(010) Ca2Mo3O8 surface (space group P-1) by r²SCAN+U+rVV10 -> ionization energy 4.8 eV
h-BN-type MgO by r²SCAN -> shear modulus 68 GPa, Young's modulus 175 GPa; vs experiment: MgO (Fm-3m): shear modulus = 130.2 GPa (experimental value quoted from Sinogeikin and Bass); MgO (phase not stated): Young's modulus = 310 GPa (single crystal, 298 K, whisker, along whisker axis)